Computed values

According to DFT (LDA), Hf2TiSe4Te2 (P3m1) (+6.75% shear strain between [11-20] and [0001]) has a calculated band gap E$_g$ of 0.00 eV.

At the hybrid DFT (HSE06) level, TiCu$_4$Te$_4$ (I$\bar{4}$2m, tetragonal) (under uniaxial strain of -0.75% in the [110] direction) shows a calculated band gap E$_g$ of 1.55 eV.

At the MVS level, ordered In$_{0.5}$Al$_{0.5}$P$_{0.25}$Sb$_{0.75}$ (R3m, rhombohedral) (biaxial ε$_∥$ = -3%, (0001) plane) shows a calculated band gap E$_g$ of 0.39 eV.

According to HISS, Ni$_2$AlCu$_3$ (P3m1, trigonal) (constrained to the Ru$_3$AlNi$_2$ lattice) has a calculated band gap E$_g$ of 0.00 eV.

According to hybrid DFT (HSE06), Sr3W2O9 (R-3m) (on the lattice of Ba3W2O9) has a calculated band gap E$_g$ of 3.95 eV.

At the hybrid DFT (HSE06) level, wurtzite-kesterite copper zinc silicon sulfide shows a calculated band gap E$_g$ of 3.06 eV. In experiments on Cu2ZnSiS4 (wurtz-stannite, Pmn21), the band gap is 2.97 eV (300 K, indirect).

At the hybrid DFT (HSE06) level, GaRh$_2$Ta (I4/mmm, tetragonal) (constrained to the HfRh$_2$Ga lattice) shows a calculated band gap E$_g$ of 0.00 eV.

According to CAM-B3LYP, PtK$_2$S$_2$ (Immm, orthorhombic) has a calculated band gap E$_g$ of 5.51 eV.

According to QSGW, Sn$_2$RbCsO$_3$ (R$\bar{3}$m, rhombohedral) has a calculated band gap E$_g$ of 2.89 eV.

According to optB88-vdW, tetraarsenic pentasulfide (As$_4$S$_5$) (P2$_1$/m, monoclinic) (under 1 GPa) has a calculated band gap E$_g$ of 1.55 eV.

According to PBEsol+DMFT, VLiNaKTe$_4$ (I$\bar{4}$, tetragonal) has a calculated band gap E$_g$ of 0.41 eV.

At the DFT-PBEsol level, AgK$_2$LiO$_2$ (I4/mmm, tetragonal) shows a calculated band gap E$_g$ of 1.77 eV.

At the hybrid DFT (HSE06) level, ordered Ba$_{0.5}$Sr$_{0.25}$Ca$_{0.25}$ (Imm2, orthorhombic) shows a calculated band gap E$_g$ of 0.00 eV.

At the vdW-DF2 level, ordered CsCaAs$_{0.5}$Sb$_{0.5}$ (P4mm, tetragonal) shows a calculated band gap E$_g$ of 1.25 eV.

According to DFT-PBEsol, Ba$_3$BPO$_3$ (P6$_3$/mmc, hexagonal) has a calculated band gap E$_g$ of 1.29 eV.

At the hybrid DFT (HSE06) level, B2 RuZr (Pm-3m) shows a calculated band gap E$_g$ of 0.00 eV.

At the WC level, Cd2CuZnO4 (P-42m) (remark: doubtful: the run may have ended in a false, metastable or unconverged electronic or spin state) shows a calculated band gap E$_g$ of 0.00 eV.

At the hybrid DFT (HSE06) level, Ru$_2$LaB$_2$ (I4/mmm, tetragonal) shows a calculated band gap E$_g$ of 0.00 eV.

According to LC-ωPBE, B1 barium oxide (under 2 GPa) has a calculated band gap E$_g$ of 8.39 eV. When BaO (NaCl structure, Fm-3m) at ambient pressure is measured, the band gap is 3.98 eV (2 K, direct, at X).

According to hybrid DFT (HSE06), yttrium orthoferrite (YFeO$_3$) (R$\bar{3}$c, rhombohedral) (constrained to the LaFeO$_3$ lattice) has a calculated band gap E$_g$ of 2.30 eV. As measured, unstrained YFeO3 (Pnma) has a band gap of 2.6 eV.

According to r²SCAN-L, AgZnTa (P4/nmm, tetragonal) has a calculated band gap E$_g$ of 0.00 eV.

According to hybrid DFT (HSE06), SnZnCu$_2$S$_3$Se (P1, triclinic) (under uniaxial strain of -1% in the [010] direction) has a calculated band gap E$_g$ of 1.20 eV.

At the mBJ level, InZnNO (Pmc2$_1$, orthorhombic) shows a calculated band gap E$_g$ of 1.00 eV.

According to hybrid DFT (HSE06), ordered Fr$_3$SeI$_{0.5}$Br$_{0.5}$ (P$\bar{6}$m2, hexagonal) (biaxial ε$_∥$ = +2%, (0001) plane) has a calculated band gap E$_g$ of 1.94 eV.

At the hybrid DFT (HSE06) level, Mg2ZrAu4Ge (P4/mmm) shows a calculated band gap E$_g$ of 0.00 eV.

According to hybrid DFT (HSE06), ScCuSi (P63/mmc) (-1.6% biaxial strain in the (0001) plane) has a calculated band gap E$_g$ of 0.00 eV.

According to hybrid DFT (HSE06), Ga$_2$MgTe$_3$Se (P1, triclinic) has a calculated band gap E$_g$ of 2.37 eV.

According to DFT (LDA), NiAs-type aluminum arsenide (P6$_3$/mmc, hexagonal) (biaxial ε$_∥$ = +2.4%, (0001) plane) has a calculated band gap E$_g$ of 0.00 eV. As measured, unstrained AlAs (F-43m) has a band gap of 2.16 eV.

At the DFT (r2SCAN) level, MnSnN2 (I-42d) (remark: not the ground state) shows a calculated band gap E$_g$ of 0.00 eV.

According to hybrid DFT (HSE06), ordered Cu$_3$Sn$_{0.5}$Ge$_{0.5}$ (P$\bar{6}$m2, hexagonal) has a calculated band gap E$_g$ of 0.00 eV.

According to PBEsol+SOC, La6CoO12 (R-3) (remark: doubtful: the gap is so narrow that the bands may be crossed or inverted) has a calculated band gap E$_g$ of 0.04 eV.

According to HSE12s, Zr2V3Cr (R-3m) has a calculated band gap E$_g$ of 0.00 eV.